Calculated properties

| compound | symmetry | case | functional | remark | result | measured |
|---|---|---|---|---|---|---|
| InBN2 | R32 | P = 4 GPa | rev-vdW-DF2 | - | volume 12.0 Å³/atom | - |
| PdCoSi2 | Pmc2_1 | lattice parameters set to PtPdSi2 values | GGA-PBE | - | density of states within about 0.2 eV of the Fermi level 0.360 states/eV per atom | - |
| Li2CdPd | Fm-3m | on the lattice of Li2CdPb | GGA-PBEsol | - | density of states within about 0.2 eV of the Fermi level 0.330 states/eV per atom; mean Fermi velocity 8.390 10⁵ m/s | - |
| trigonal Se | - | - | PET-MAD-S 1.6 (machine-learned potential) | - | bulk modulus 7 GPa | bulk modulus = 9.1 GPa (hexagonal, 298 K) |
| MnSeO4 | Pnma | - | PBE+U | - | net magnetic moment 0.00 μB/atom | - |
| Al2SiO5 | Pnnm | -0.75% biaxial strain in the (001) plane | GGA-PBE | - | lattice constant a 7.818 Å; lattice constant b 7.921 Å; lattice constant c 5.637 Å; density 3.083 g/cm³; mean distance to the nearest neighbour 1.713 Å; shortest distance from O to its first shell of neighbours 1.632 Å | Al2SiO5 (Pnnm): a = 7.793, b = 7.897, c = 5.556 Å (single crystal, single-crystal X-ray diffraction, on the paper's own axes); unstrained Al2SiO5 (andalusite, Pnnm): density = 3.1 g/cm³ |
| SiP | - | sheet | LDA | - | ionization energy 5.95 eV | - |
| O3-ScNaO2 | - | -1.2% uniaxial deformation along [0001] | GGA-PBE | - | volume 11.9 Å³/atom | unstrained ScNaO2 (R-3m): volume = 11.77 Å³/atom (diffraction) |
| ordered In0.5Sc0.5N | P3m1 | - | MACE-MPA-0 (machine-learned potential) | without LO-TO splitting | highest zone-center phonon frequency 509 cm-1 | - |
| AlIn2GaAs4 | P-42m | -0.8% uniaxial strain along [001] | r²SCAN | - | hole mass (harmonic mean over directions) 0.124 m_e; energy relative to the unstrained cell 0.352 meV/atom; uniaxial stress, positive in tension -0.517 GPa | - |
| PtHf3S8 | R-3m | - | GGA-PBE | - | elastic Debye temperature 238.8 K | - |
| HfZrTiN3 | P3m1 | on the lattice of HfZrVN3 | AM05 | - | calculated band gap 0.00 eV | - |
| Ni5PtFe2 | Pmm2 | +1% uniaxial deformation along [001] | GGA-PBEsol | - | lattice constant a 3.557 Å; lattice constant b 3.557 Å; lattice constant c 14.30 Å; density 11.01 g/cm³; mean distance to the nearest neighbour 2.478 Å; shortest distance from Ni to its first shell of neighbours 2.461 Å | - |
| L12 FePd3 | - | - | GGA-PBEsol | - | volume 13.9 Å³/atom | - |
| Cu2ScGaO4 | P-3m1 | - | GGA-PBEsol | - | shear modulus (Hill average) 50.15 GPa; Young's modulus (Hill average) 135.7 GPa; elastic constant C11 215.7 GPa; elastic constant C12 80.71 GPa; elastic constant C13 109.0 GPa | - |
| ordered Mg0.5Zn0.5O | R3m | - | PBE+D3(BJ) | - | calculated band gap 1.64 eV | Mg0.5Zn0.5O (alloy, P63mc): band gap = 4.5 eV (film) |